[HSE06@PBE] lanarkite (Pb2SO5): calculated electronic band gap = 4.28 eV
[rev-vdW-DF2] SnReSe4 (P-6m2), biaxially strained by -0.8% in the (0001) plane: a = 3.556 Å, lattice constant c = 12.46 Å, theoretical density = 7.554 g cm⁻³, average nearest-neighbor distance = 2.643 Å, shortest Re nearest-neighbour distance = 2.559 Å, longest Re–X distance (X = first-shell neighbor) = 2.559 Å
[WC] Na3Li2F5 (R-3m), uniaxial [0001] strain of +4.5%: CBM effective mass = 0.67 m0
[DFT (PBE)] Sc2InGa3N6 (P31m): CBM effective mass = 0.23 m0
[DFT (PBEsol)] PtNiGeSi (Pmc21): longest Pt–X distance (X = first-shell neighbor) = 2.855 Å
[DFT (PBEsol)] NaInI2O6 (Pc), -1.5% biaxial strain in the (001) plane: a = 5.872 Å, lattice parameter b = 11.07 Å, lattice constant c = 8.741 Å, theoretical density = 3.844 g cm⁻³, average nearest-neighbor distance = 1.919 Å, shortest In nearest-neighbour distance = 1.937 Å
[r²SCAN+rVV10] NbReS4 (P-6m2): volume = 18.6 Å^3/atom
[DFT (PBE)] Y2Sc2Al3N7 (R-3m), +2.4% biaxial strain in the (0001) plane: E_strain = 16.98 meV/atom, average in-plane stress (tensile positive) = 9.953 GPa
[DFT (PBE)] PtPd2NiSi4 (Pm), biaxially strained by +0.8% in the (100) plane: volume = 14.6 Å^3/atom
[PET-OMat-S (machine-learned potential)] La3YO6 (Cm), biaxially strained by +2% in the (001) plane: volume = 16.4 Å^3/atom
[DFT (PBE)] RuCoNi (I4mm): magnetization M = 0.50 μB per atom
[PET-OMat-S (machine-learned potential)] GeSi9 (R3m): E_form = 0.01 eV atom⁻¹
[revTPSS] LiScSTe (Pmm2), biaxially strained by -2% in the (001) plane: volume = 21.8 Å^3/atom
[DFT (PBEsol)] AlNi (R-3m): volume = 12.2 Å^3/atom; vs expt.: AlNi (Pm-3m): volume = 11.96 Å³/atom (diffraction)
[DFT (PBEsol)] Co2AgAu (P-6m2), +2.25% uniaxial strain along [1-100]: a = 2.750 Å, lattice constant c = 17.49 Å, theoretical density = 12.46 g cm⁻³, average nearest-neighbor distance = 2.680 Å, shortest Co nearest-neighbour distance = 2.679 Å, longest Co–X distance (X = first-shell neighbor) = 2.750 Å
[SevenNet-0 (machine-learned potential)] In3Na5O4 (I4/mmm): volume = 17.8 Å^3/atom